AgPd4SnZn2 in P4/mmm was studied in DFT-PBEsol, where its atomic volume equals 15.2 Å3/atom.
AlV2 in Cmcm (at 9 GPa) was studied in DFT-HSE06, where its atomic volume equals 13.0 Å3/atom.
Within GFN1-xTB (tight binding), ordered Sn0.125Ge0.125Si0.75 in Cm is found to have an atomic volume of 23.2 Å3/atom.
AuPSr in P63/mmc was studied in HISS, where its atomic volume equals 22.9 Å3/atom.
CaMg2Se3 in Immm was studied in DFT-r2SCAN, where its atomic volume equals 22.4 Å3/atom.
tetragonal OSZr was studied in LAK, where its atomic volume equals 14.2 Å3/atom. Experimentally, OSZr (P213) has a volume of 15.40 Å³/atom (diffraction).
Na2PRb in Fm-3m was studied in DFT-r2SCAN, where its atomic volume equals 24.6 Å3/atom.
SrTaO3 in Imma was studied in DFT (LDA), where its atomic volume equals 12.6 Å3/atom.
Within DFT-PBEsol, GaAl3InBAs6 in Cm is found to have an atomic volume of 21.9 Å3/atom.
Within DFT-PBEsol, O8TiZn6 in Fm-3m (+0.75% uniaxial strain along [111]) is found to have an atomic volume of 10.3 Å3/atom.
Within DFT-r2SCAN, As4Ga3In2N in R3m (+2% biaxial strain in the (0001) plane) is found to have an atomic volume of 23.0 Å3/atom.
Hf2TaMo3 in Cmm2 was studied in r2SCAN+SOC, where its atomic volume equals 17.8 Å3/atom.
anticotunnite Li2O was studied in DFT-r2SCAN, where its atomic volume equals 7.6 Å3/atom. In experiments on Li2O (Fm-3m), the volume is 8.22 Å³/atom (diffraction).
Within Stillinger-Weber (force field), Cd4SeTe5Zn2 in P3m1 (-3% biaxial strain in the (0001) plane) is found to have an atomic volume of 29.8 Å3/atom.
Mo3Nb2 in I4/mmm was studied in DFT-HSE06, where its atomic volume equals 16.3 Å3/atom.
β-O7Si2Y2 was studied in DFT-r2SCAN, where its atomic volume equals 13.0 Å3/atom. When it is measured, the volume is 12.91 Å³/atom (100 K, diffraction).
Al2Cu in Cmcm was studied in DFT-HSE06, where its atomic volume equals 14.7 Å3/atom. When Al2Cu (I4/mcm) is measured, the volume is 14.96 Å³/atom (diffraction).
NbNi5 in P-62m was studied in OFR2, where its atomic volume equals 11.4 Å3/atom.
ordered HgS0.75Te0.25 in R3m was studied in DFT-PBEsol, where its atomic volume equals 27.5 Å3/atom.
CuHfSn in P63mc was studied in PET-OMat-S (machine-learned potential), where its atomic volume equals 18.7 Å3/atom.
Al2In3SbSe6 in C2/m was studied in PET-MAD-S 1.6 (machine-learned potential), where its atomic volume equals 24.9 Å3/atom.
Within DFT-HSE06, AsCs2LiNa3Sb in Pm is found to have an atomic volume of 34.9 Å3/atom.
Within DFT-PBEsol, CMgN2 in C2/m (remark: doubtful: it relaxed to a cell whose proportions differ from the given one's by over 8%) is found to have an atomic volume of 10.9 Å3/atom.
Within PET-OMat-S (machine-learned potential), GaOsTl in I4mm is found to have an atomic volume of 18.4 Å3/atom.